Simulation summary

1. CNbW (#156): PET-OMat-S (machine-learned potential) enthalpy of formation -0.30 eV per atom
2. SiSn (P63mc): PET-OMAD-S (machine-learned potential) enthalpy of formation 0.14 eV per atom
3. CuNi (#65): GGA-PBE (remark: doubtful: it includes the strain energy of another functional's geometry) enthalpy of formation 0.09 eV per atom
4. BGa<sub>2</sub>N<sub>3</sub> (#146): PET-MAD-S 1.6 (machine-learned potential) enthalpy of formation -0.62 eV per atom
5. AlS<sub>4</sub>V (#82): PET-OMat-S (machine-learned potential) enthalpy of formation -0.75 eV per atom
6. ordered Si<sub>0.5</sub>Ge<sub>2.5</sub>N<sub>4</sub> (#6): GGA-PBEsol enthalpy of formation -0.32 eV per atom
7. alpha-thorium disilicide: GGA-PBEsol enthalpy of formation -0.68 eV per atom; vs observed: formation enthalpy = -166.8 kJ/mol (298 K, direct synthesis calorimetry)
8. MoSeTe (P63mc): PET-OMAD-S (machine-learned potential) (remark: doubtful: it includes the strain energy of another functional's geometry) enthalpy of formation -0.46 eV per atom
9. Si<sub>2</sub>Sn<sub>2</sub>SrV (#38): GGA-PBEsol enthalpy of formation 0.16 eV per atom
10. Ga<sub>2</sub>SeTe<sub>2</sub> (#166): LDA enthalpy of formation -0.24 eV per atom
11. rutile-type rhodium dioxide: BLYP enthalpy of formation -0.92 eV per atom; vs observed: formation enthalpy = -245 kJ/mol (extrapolated from measurements at 850 to 1,050 K, at 298 K, from a solid-state electrochemical cell's emf)
12. BaHfO<sub>6</sub>SrZr (#216): GGA-PBE enthalpy of formation -3.43 eV per atom
13. Cu<sub>2</sub>MgO<sub>4</sub>V (#187): AM05 (remark: doubtful: it includes the strain energy of another functional's geometry) enthalpy of formation -1.41 eV per atom
14. CdInS<sub>4</sub>Sb (#82): PET-OMAD-S (machine-learned potential) enthalpy of formation -0.33 eV per atom
15. CuGaSSe (#40): PET-OMAD-S (machine-learned potential) enthalpy of formation -0.49 eV per atom
16. zinc metastannate (#155): PBE+D3 (remark: doubtful: it includes the strain energy of another functional's geometry) enthalpy of formation -1.46 eV per atom
17. Fe<sub>3</sub>Mn<sub>3</sub>Pt<sub>2</sub> (#115): PET-OMat-S (machine-learned potential) (remark: not the ground state) enthalpy of formation -0.10 eV per atom
18. copper magnesium tin sulfide (#164): r²SCAN (remark: doubtful: it includes the strain energy of another functional's geometry) enthalpy of formation -0.47 eV per atom
19. tetragonal BaCaTi₂O₆ (#121): r²SCAN enthalpy of formation -3.38 eV per atom
20. ordered Zn<sub>0.5</sub>Hg<sub>0.5</sub>S (#156): optB88-vdW enthalpy of formation -0.61 eV per atom
21. Cs<sub>4</sub>P<sub>2</sub>S<sub>5</sub> (#8): GGA-PBEsol enthalpy of formation -0.91 eV per atom
22. CaO<sub>4</sub>RuSr (#107): GGA-PBE (remark: doubtful: it includes the strain energy of another functional's geometry) enthalpy of formation -2.09 eV per atom
23. spherocobaltite (cobalt(II) carbonate), moments aligned ferromagnetically: WC (remark: doubtful: it includes the strain energy of another functional's geometry) enthalpy of formation -1.12 eV per atom; vs observed: CoCO3 (R-3c): formation enthalpy = -713 kJ/mol (298 K)
24. MgPb<sub>2</sub>SSe<sub>2</sub> (#71): MACE-MPA-0 (machine-learned potential) enthalpy of formation -0.75 eV per atom